Compound; Symmetry; System; Theory; Remark; Calculated band-gap energy [eV]; lab value
Cr2MoO12Sr4W; I4/mmm; -; SCAN; "not the ground state; doubtful"; 0.0; -
rhombohedral AlBiO3; R3c; (11-20) slab, d_slab = 8.0 Å; PBEsol; -; 2.2; -
ReSTe; F-43m; (001) surface, 15.2 Å film; r2SCAN; -; 0.0; -
MgZn2CdO4; Pm; -; HSE06@PBE; -; 2.4; -
wurtzite TeZn; -; (11-20) slab, d_slab = 4.3 Å; PBE; -; 2.7; TeZn (P63mc): optical gap = 3.13 eV (nanostructure, 1.5 nm, (11-20) face, UV-Vis absorption)
AlAs2Ga2In2P3; Cm; -; PBEsol; -; 0.8; -
Pb2HfTiO6; Amm2; -; PBE0; -; 4.1; -
GeSbZr; P4/nmm; (100) slab, d_slab = 9.5 Å; PBE; -; 0.0; -
Bi3SbSeTe5; Cm; -; HSE06; -; 0.5; -
Cd4Mg2Zn2Se3Te5; Pm; -; r2SCAN; -; 1.2; -
β-Ga2O3; C2/m; (100) surface, 11.9 Å film; revPBE+D3(BJ); -; 2.3; bulk Ga2O3 (β, C2/m): optical gap = 4.7 eV (single crystal, (100) face, UV transmission)
reidite (ZrSiO4); I41/a; (001) surface, 13.3 Å film; PBE+rVV10L; -; 4.0; bulk ZrSiO4 (body-centred tetragonal, I41/amd): band gap = 6.5 eV (approximate)
C4SiSn3; P-43m; -; LDA; -; 1.7; -
AlNTi2; P63/mmc; (11-20) slab, d_slab = 6.0 Å; LDA; -; 0.0; bulk AlNTi2 (MAX phase, P63/mmc): band gap = 0 eV (a metal, no gap)
ClNaO3; P21/m; (001) slab, d_slab = 12.4 Å; HSE06@PBE; -; 6.8; -
VNbC2; R-3m; (10-10) surface, 3.5 Å film; BLYP; -; 0.0; -
CoFe; -; (100) film, thickness: approx. 8 Å; LDA; -; 0.0; -
Si2Sn; P3m1; (11-20) slab, 4.1 Å thick hydrogen-passivated film; PBE; -; 2.0; -
Ga2AlNP2; P3m1; (11-20) surface, 5.5 Å film; PBE+D3(BJ); -; 0.6; -
CuPt-type AlInP2; -; (11-20) slab, d_slab = 10.1 Å; HSE06@PBE; -; 1.8; Al0.5In0.5P (alloy, F-43m): smallest direct gap = 2.69 eV (film, 5 K)
MnPtS4; -; sheet; PBE; -; 0.7; -
GeRu; Pm-3m; (110) slab, d_slab = 17.2 Å; PBE; -; 0.0; bulk GeRu (B20 cubic, P213): band gap = 0.15 eV (ceramic, electrical resistivity)
GaTeCl; Pnnm; sheet, 3 layers; PBE+D3; -; 2.3; -
BiSbTe2S; Cm; -; PBE+D3; -; 0.2; -
Rh2SbSe8; P-1; -; PBEsol; -; 0.0; -
GeTiO3; P4mm; -; HSE06; doubtful: the step to a band edge, which was taken from another method's bands, may not hold here; 3.1; -
AlO3Y; R-3c; (11-20) slab, d_slab = 10.5 Å; r2SCAN; -; 4.8; -
4H-CSi; -; (10-10) slab, 10.7 Å thick hydrogen-passivated film; HSE06; -; 3.6; bulk CSi (4H, P63mc): band gap = 3.26 eV (below 5 K)
Hf2O12SnSr4Zr; P2/m; -; HSE06@PBE; -; 6.0; -
hexagonal BiNa3; P63/mmc; (0001) slab, d_slab = 14.4 Å; HSE06; -; 0.5; BiNa3 (P63/mmc): band gap = 0.36 eV (film, 1 layer, 5 K, scanning tunnelling spectroscopy)
WTiC2; -; (11-20) film, about 8 Å thick ({110} on the underlying cubic axes), with Nb for the outermost Ti; PBEsol; -; 0.0; -
TaSTe; R3m; sheet, 5 layers; LDA (VWN); -; 0.0; -